| formula | space group | system | theory | remark | result | expt. |
|---|---|---|---|---|---|---|
| Sc3Ir2Co | P-3m1 | neutral Ir vacancy (site 1 of 3), 36-atom cell | vdW-DF2 | - | near-Fermi-level density of states (DOS, window half-width ≈ 0.4 eV) 0.451 states/eV per atom; spin polarization P close to the Fermi level 3.23 %; net spin magnetisation per cell 0.421 Bohr magnetons; maximum local spin moment 0.130 Bohr magnetons | - |
| Ti2IrSi2 | P4/mbm | - | GAM | - | near-Fermi-level density of states (DOS, window half-width ≈ 0.4 eV) 0.554 states/eV per atom | - |
| Ge8SnSe7 | Pm | middle pair | DFT (LDA) | doubtful: it includes the strain energy of another functional's geometry | defect–defect interaction energy (negative if attractive) -1.312 eV | - |
| TaTe3 | P21/m | - | rVV10 | - | lowest zone-centre optic mode frequency (negative when imaginary) 39.80 1/cm | - |
| ZrUS2Se2 | Pmn21 | - | mBEEF | - | magnetization M 0.33 μB per atom | - |
| NiWO4 | P2/c | P substituting for O (next to 1 Ni and 2 W), 1 in 16 | hybrid DFT (HSE06) | not the ground state; doubtful | calculated widest DOS gap near the Fermi level E_F 1.191 eV | undoped NiWO4 (monoclinic wolframite, P2/c): band gap = 3.0 eV (powder, 300 K, optical absorption) |
| Ca6La3AlGa2N3 | C2/m | - | hybrid DFT (HSE06) | - | heat of formation -0.70 eV atom⁻¹ | - |
| RuPdO4 | Cmmm | - | SevenNet-0 (machine-learned potential) | - | lowest zone-centre optic mode frequency (negative when imaginary) 87.39 1/cm | - |
| (101) ScZr4In5 surface | P4/mmm | 9.3 Å thick film | DFT (r2SCAN) | - | specific surface energy 1.54 J/m2 | - |
| ZrSnS4 | C2/c | isolated sheet, 2-layer | HSE06+D3 | - | calculated minimum direct band gap 2.037 eV; directionally averaged hole effective mass (harmonic mean) 0.675 m_e | - |
| (010) MgTiAu4 surface | Cmmm | 8.6 Å thick film | DFT-PBEsol | - | near-Fermi-level density of states (DOS, window half-width ≈ 0.2 eV) 0.835 states/eV per atom | - |
| Cd2ZnS2Te | P3m1 | neutral Cd vacancy (site 1 of 4), 36-atom cell | DFT (r2SCAN) | doubtful | net spin magnetisation per cell 0.264 Bohr magnetons; maximum local spin moment 0.051 Bohr magnetons | - |
| K2H2VOF5 | C2/c | neutral O vacancy, 44-atom cell | DFT (r2SCAN) | - | net spin magnetisation per cell 8 Bohr magnetons; maximum local spin moment 1.622 Bohr magnetons | - |
| BaSr4Ca | P4/mmm | - | DFT-PBEsol | - | heat of formation 0.01 eV atom⁻¹ | - |
| AgCu2 | Cm | Fe_Cu (site 3 of 6), 1/24 substitution | vdW-DF2 | doubtful: it includes the strain energy of another functional's geometry | substitutional energy 0.67 eV | - |
| Zn5SSe2Te2 | Cm | P_Se (site 1 of 2), 1/6 substitution | vdW-DF3-opt2 | doubtful: it includes the strain energy of another functional's geometry | substitutional energy 1.49 eV | - |
| Ti2TaRu4Al | P4/mmm | Pd_Ru, 1/16 substitution | r2SCAN+rVV10 | - | near-Fermi-level density of states (DOS, window half-width ≈ 0.4 eV) 0.297 states/eV per atom | - |
| TiCrC2 | P63/mmc | Si_C, 1/16 substitution | MACE-MPA-0 (machine-learned potential) | doubtful: it relaxed to a cell whose proportions differ from the given one's by over 8% | substitutional energy 1.41 eV | - |
| MgY2Pd3Al4 | P-4m2 | - | vdW-DF-cx | - | near-Fermi-level density of states (DOS, window half-width ≈ 0.4 eV) 0.592 states/eV per atom | - |
| Hf2Au3 | - | (110)-cut slab, t ≈ 7 Å, outermost Au atoms replaced with Hg | DFT-PBEsol | - | near-Fermi-level density of states (DOS, window half-width ≈ 0.2 eV) 1.133 states/eV per atom | - |
| (110) Zr5Ru4Ni surface | P4/mmm | 4.5 Å thick film | hybrid DFT (HSE06) | - | E_vac − E_F 3.92 eV | - |
| CaPb3 | Pm-3m | neutral Ca_Pb, 32-atom host supercell | DFT (r2SCAN) | doubtful | near-Fermi-level density of states (DOS, window half-width ≈ 0.4 eV) 0.506 states/eV per atom | - |
| HfFeP | Pnma | (100) surface, 9.3 Å film | SevenNet-l3i5 (machine-learned potential) | - | specific surface energy 1.89 J/m2 | - |
| TaSe2 | P-6m2 | Cl_Se (site 1 of 4), 1/24 substitution | HSE06+D3(BJ) | - | near-Fermi-level density of states (DOS, window half-width ≈ 0.4 eV) 0.535 states/eV per atom | - |
| CuCoCr4S8 | F-43m | neutral Cu_i, 28-atom host supercell | DFT (r2SCAN) | - | largest displacement of a host atom 0.197 Å | - |
| InSnTe | - | Ga_Sn in a sheet, 1/8 substitution | DFT (r2SCAN) | doubtful | E_vac − E_F 5.09 eV | - |
| Ba2CdTe3 | Pnma | neutral V_Te (site 3 of 3), 48-atom supercell, elemental reference states | hybrid DFT (HSE06) | doubtful: it includes the strain energy of another functional's geometry | E_form 2.49 eV | - |
| (100) ZrCoPt2 surface | I4/mmm | 7.8 Å thick film | v2-sregTM | - | magnetization M 0.34 μB per atom | - |
| Mg5PtZn4 | P4/mmm | neutral Zn vacancy (8-fold site), 40-atom cell | hybrid DFT (HSE06) | - | near-Fermi-level density of states (DOS, window half-width ≈ 0.4 eV) 0.260 states/eV per atom | - |
| Pd3Se4 | C2/m | - | HSE12s | - | near-Fermi-level density of states (DOS, window half-width ≈ 0.2 eV) 0.357 states/eV per atom | - |
| stannite Cu2ZnGeS4 | - | Pb_Ge, 1/4 substitution | DFT (LDA) | - | calculated energy separation between the highest filled and lowest empty states 0.000 eV | - |
| cubic perovskite BaNbO3 | - | Ti_Nb, 25% Ti substitution | r2SCAN+SOC | - | near-Fermi-level density of states (DOS, window half-width ≈ 0.4 eV) 0.260 states/eV per atom | - |